{"formula": "LiPbTiH6", "sg": "P42/mmc", "xc": "AM05", "density of states N(E) averaged over approximately EF ± 0.4 eV [states/eV per atom]": 0.296}
{"formula": "Fe6PdNi", "sg": "P4/mmm", "case": "-4.5% biaxial strain in the (001) plane, other dimensions held", "xc": "DFT-r2SCAN", "magnetic moment [Bohr magnetons per atom]": 2.17}
{"formula": "MoPtS4", "sg": "P-6m2", "xc": "PBE+D3(BJ)", "volume per atom [A^3/atom]": 17.9}
{"formula": "As2Pd2Sr", "sg": "P4/mmm", "xc": "PET-OMat-S (machine-learned potential)", "volume per atom [A^3/atom]": 20.5}
{"formula": "Co2Ni2Cu", "sg": "R-3m", "case": "-1.5% biaxial strain in the (0001) plane", "xc": "DFT-PBEsol", "volume per atom [A^3/atom]": 10.3}
{"formula": "NbO6Pb2Sn", "sg": "I4/m", "xc": "r2SCAN+rVV10", "density of states N(E) averaged over approximately EF ± 0.2 eV [states/eV per atom]": 0.568}
{"formula": "AlBGaN3", "sg": "P3m1", "xc": "rev-vdW-DF2", "hole effective mass (harmonic mean over directions) [m_e]": 0.523}
{"formula": "AgAuIn2Sn6", "sg": "C2", "xc": "PET-OMat-S (machine-learned potential)", "volume per atom [A^3/atom]": 26.3}
{"formula": "BiClO2Pb", "sg": "Cmcm", "case": "ε_biax = -3% in the (100) plane", "xc": "DFT-PBEsol", "volume per atom [A^3/atom]": 18.3, "lab value": "unstrained BiClO2Pb (Cmcm): volume = 19.49 Å³/atom (diffraction)"}
{"formula": "WMoSi4", "sg": "P2", "case": "-0.8% biaxial strain in the (010) plane", "xc": "DFT-PBEsol", "a [Å]": 6.534, "lattice parameter b [Å]": 4.597, "cell parameter along the c axis [Å]": 7.864, "ρ [g/cm³]": 8.270, "average distance from each atom to its closest neighbor [Å]": 2.538, "minimum first-shell coordination distance d_min of Si [Å]": 2.531}
{"formula": "K3SbTe4", "sg": "I-43m", "xc": "MACE-MPA-0 (machine-learned potential)", "remark": "without LO-TO splitting", "ω_max(Γ) [cm^-1]": 180}
{"formula": "GeMg2O6Ti", "sg": "R3", "xc": "PBE0", "computed direct gap Eg,dir [eV]": 5.831}